First-principles data

Crystal  Symmetry  System  measured  Theory  Computed bandgap [eV]
GaAlSb2  R3m  -3% biaxial strain in the (0001) plane, other dimensions held  -  HSE06@PBE  1.09
HgGa₂S₄ (mercury thiogallate)  Ama2  -  HgGa2S4 (phase not stated): band gap 2.84 eV (direct)  GLLB-SC  1.71
MnCoPdNi  Pmm2  under biaxial strain of -2% in the (001) plane  -  PBE  0.00
zinc-blende ZnS  -  [111] axis strained uniaxially by +0.8%  unstrained ZnS (cubic, F-43m): band gap 3.67 eV (298 K)  GW (G0W0@PBE)  3.29
B20 manganese monosilicide  P2₁3  under biaxial strain of -1.5% in the (001) plane  unstrained MnSi (P213): band gap 0 eV (a metal, no gap)  PBEsol  0.00
BaCaTi₂O₆  Fm3̄m  -  -  B3LYP  3.64
Sn4GeSTe4  R3m  -  -  PBEsol0  0.85
GeSi₂  Cm  [010] axis strained uniaxially by +1%  -  PBEsol  0.31
Y₂Al₃N₅  Immm  -  -  LDA  1.00
InSe (indium monoselenide)  P6₃/mmc  -  InSe (R3m): band gap 1.35 eV (at an unstated temperature, from exciton peaks in transmission)  PBEsol+D3(BJ)  0.00
MgZnSi2O6  C2/c  -  -  HSE06@PBE  5.85
HfTiO₄ (hafnium titanate)  P4̄m2  -  HfTiO4 (orthorhombic, Pbcn): optical gap 3.42 eV (film, annealed, indirect allowed transition, XPS Hf:Ti 0.38:0.62, optical absorption)  SCAN  2.86